Crystal & Symmetry & Case & Method & Remark & Result & experiment \\
\hline
Rb₂CaCdAs₂ & #115 & - & MN15-L & - & average electron effective mass 0.13 mₑ & - \\
Pb₃Hf₂TiO₉ & #156 & - & PBEsol & - & min. optical phonon freq. at Γ (imag. as negative) 26.64 1/cm; mean clamped-ion dielectric constant 6.548; polarization-averaged long-wavelength refractive index 2.559; optical birefringence (extraordinary minus ordinary) -0.077 & - \\
Y6CoO12 & R-3 & on the lattice of Sc6CoO12 & SevenNet-l3i5 (machine-learned potential) & - & min. optical phonon freq. at Γ (imag. as negative) 104.2 1/cm & - \\
Gd₃Cu₂AgO₆ & #12 & - & HSE06 & - & V/N 17 Å^3/atom & - \\
Ca₂InSbO₆ & #12 & - & r2SCAN & - & min. optical phonon freq. at Γ (imag. as negative) 59.42 1/cm; mean clamped-ion dielectric constant 3.868; polarization-averaged long-wavelength refractive index 1.967 & - \\
NbW & #65 & - & r2SCAN & - & e-ph coupling constant 0.300; electron MFP at 300 K 14.22 nm & - \\
Cu₃Sn & #139 & - & SG4 & without LO-TO splitting & highest Γ-point phonon frequency 211 1/cm & - \\
rhombohedral LaAlO3 & R-3c & +1.2% uniaxial strain along [1-100] & r2SCAN & - & calculated direct band gap 4.209 eV & unstrained LaAlO3 (R-3c): band gap 5.6 eV (single crystal, optical measurement) \\
TaZr₂S₅Se & #156 & - & LDA & - & E_form -1.3 eV atom⁻¹ & - \\
SrFe₂O₆ & #162 & - & AM05 & not the ground state & V/N 12 Å^3/atom & - \\
Al4GeSiO10 & Amm2 & - & PBEsol & - & average electron effective mass 0.56 mₑ & - \\
Sc3InN4 & Pmmm & -1.2% biaxial strain in the (010) plane & r2SCAN & - & longest center-to-vertex distance in the Sc coordination polyhedron 2.299 angstrom; strain along the (010) plane normal 0.859 % & - \\
YMg₃ & #194 & using the YAl₃ cell parameters & r2SCAN & - & ρ(300 K) 34 μΩ cm & - \\
Cs4Li4PoTe3 & I4mm & - & PBEsol & - & arithmetic mean of the Voigt and Reuss shear moduli 9.43 GPa; Young's modulus E in the Hill approximation 23.82 GPa; elastic stiffness constant C11 37.91 GPa; elastic stiffness constant C12 2.59 GPa; elastic stiffness constant C13 11.12 GPa & - \\
Sr₄AsI₅ & #12 & - & DSH & - & calculated direct band gap 3.638 eV & - \\
CdLaPt₂Al₂ & #164 & - & r2SCAN & - & average DOS within approximately ±0.2 eV of the Fermi level 0.412 states/eV per atom & - \\
TiN & P-62m & - & r2SCAN & - & density 4.910 g/cm3; avg. NN distance r_NN 2.032 angstrom; a-axis lattice constant 5.093 angstrom; lattice constant c 2.795 angstrom; avg. NN distance at the N site (5 neighbors) 2.081 angstrom & TiN (Fm-3m): density 5.43 g/cm³ (theoretical density) \\
LiAu₅Al & #123 & - & PET-OMat-S (machine-learned potential) & - & min. optical phonon freq. at Γ (imag. as negative) 53.44 1/cm & - \\
TeSe₃O₈ & #5 & - & MS-B86bl & - & average electron effective mass 1.07 mₑ & - \\
Hf2Au2InGa & P-4m2 & - & HSE06 & - & calculated band-gap energy 0.7 eV & - \\
LiBeP & P4/nmm & +0.75% uniaxial strain along [001] & LDA (VWN) & - & directionally averaged hole effective mass (harmonic mean) 0.355 mₑ & - \\
Fr2KH3 & I4/mmm & - & DD-r2SCANH & - & calculated band-gap energy 4.5 eV & - \\
ordered Mg₀.₇₅Cd₀.₂₅ & #225 & - & PBEsol & - & E_form 0.0 eV atom⁻¹ & Mg3Cd (D019, P63/mmc): formation enthalpy -22 kJ/mol \\
CsSrCO₃F & #187 & +1.5% equibiaxial strain in (11-20), other strain components zero & r2SCAN & - & min. optical phonon freq. at Γ (imag. as negative) 84.83 1/cm; mean clamped-ion dielectric constant 2.409; polarization-averaged long-wavelength refractive index 1.552 & - \\